Computed values

HfZn$_{2}$O$_{4}$ (Imma) was studied in PBEsol, where its static relative permittivity equals 16.9.
Within PBEsol, NaYW2O8 (I-4) is found to have a static relative permittivity of 12.6.
NiAs-type MgTe (P6$_{3}$/mmc) (+1% (0001) biaxial strain) was studied in r²SCAN, where its static relative permittivity equals 19.2. As measured, unstrained MgTe (β, wurtzite, P63mc) has a static permittivity of 6.1.
NaBiF4 (I41/amd) was studied in PBEsol, where its static relative permittivity equals 21.0.
ordered Mg$_{0.4}$Cd$_{0.4}$Hg$_{0.2}$S (Imm2) was studied in PBEsol, where its static relative permittivity equals 9.7.
Sn$_{2}$O$_{3}$ (P2$_{1}$/c) (-0.75% (001) biaxial strain) was studied in PBEsol, where its static relative permittivity equals 20.7.
Within r²SCAN, Cs3Au3P2 (R-3m) is found to have a static relative permittivity of 12.1.
Within PBEsol, ordered Mg$_{0.8}$Zn$_{0.2}$S (I$\bar{4}$m2) is found to have a static relative permittivity of 7.2.
Within PBEsol, K5LiO2Po (P4/mmm) (remark: doubtful) is found to have a static relative permittivity of 8.0.
Within r²SCAN, LaPO$_{4}$ (I4$_{1}$/a) is found to have a static relative permittivity of 15.9. Experimentally, LaPO4 (P21/c) has a static permittivity of 10.4 (polycrystal, microwave resonance).
Within PBEsol, Sr2MgSb2 (Cmc21) (remark: doubtful) is found to have a static relative permittivity of 16.3.
MgInAlTe4 (I-4) (-1% uniaxial strain along [100]) was studied in r²SCAN, where its static relative permittivity equals 9.5.
Within r²SCAN, Cu$_{3}$K$_{2}$CsAs$_{2}$ (R$\bar{3}$m) (at 4 gigapascals) (remark: doubtful) is found to have a static relative permittivity of 10.7.
ordered In$_{0.5}$Ga$_{0.5}$YN$_{2}$ (R3m) (+1.2% uniaxial strain parallel to [11$\bar{2}$0]) was studied in PBEsol (remark: doubtful), where its static relative permittivity equals 14.1.
Within PBEsol, Rb2AlH5 (P4/mmm) is found to have a static relative permittivity of 7.0.
ordered Hf$_{0.25}$Zr$_{0.75}$O$_{2}$ (P1) was studied in r²SCAN, where its static relative permittivity equals 19.4.
GaSbSSe$_{3}$ (P1) was studied in r²SCAN, where its static relative permittivity equals 9.7.
Within r²SCAN, Be$_{2}$Cd$_{2}$MgTe$_{5}$ (I$\bar{4}$m2) is found to have a static relative permittivity of 9.4.
ordered Cd$_{0.5}$Hg$_{0.5}$C$_{2}$N$_{2}$Se$_{1.5}$S$_{0.5}$ (P1) was studied in r²SCAN, where its static relative permittivity equals 6.1.
LiBrF$_{4}$ (I$\bar{4}$) was studied in PBEsol, where its static relative permittivity equals 4.7.
Within PBEsol, CdMg2S2Se (Cmc21) is found to have a static relative permittivity of 7.8.
Pb$_{2}$SrCs$_{2}$Se$_{4}$ (C2/m) (-0.5% (001) biaxial strain) was studied in r²SCAN, where its static relative permittivity equals 11.0.
Be$_{4}$SeO$_{3}$ (P$\bar{4}$3m) was studied in LDA (remark: doubtful), where its static relative permittivity equals 10.8.
RuNbAs (F$\bar{4}$3m) (keeping the NbRuSb lattice) was studied in r²SCAN, where its static relative permittivity equals 41.8.
TlGaF$_{6}$ (R$\bar{3}$) was studied in PBEsol, where its static relative permittivity equals 7.9.
Within PBEsol, SrCsSb (P4/nmm) is found to have a static relative permittivity of 12.7.
scheelite-type MoCaO$_{4}$ (I4$_{1}$/a) (-1% uniaxial strain parallel to [001]) was studied in r²SCAN, where its static relative permittivity equals 10.9. When unstrained MoCaO4 (I41/a) is measured, the static permittivity is 10.79.
RbZnAlBr6 (P312) was studied in PBEsol, where its static relative permittivity equals 7.5.
AgYSeS (P3m1) (1/1 SL) was studied in PBEsol, where its static relative permittivity equals 15.1.
K$_{3}$HCl$_{2}$ (P$\bar{3}$m1) was studied in PBEsol, where its static relative permittivity equals 6.3.
Within PBEsol, ordered Sc$_{0.6}$Ga$_{0.2}$Al$_{0.2}$N (R3m) (+1.5% uniaxial strain parallel to [0001]) is found to have a static relative permittivity of 12.2.
Al$_{2}$SSe$_{2}$ (Cc) (keeping the Ga$_{2}$SSe$_{2}$ lattice) was studied in r²SCAN, where its static relative permittivity equals 8.1.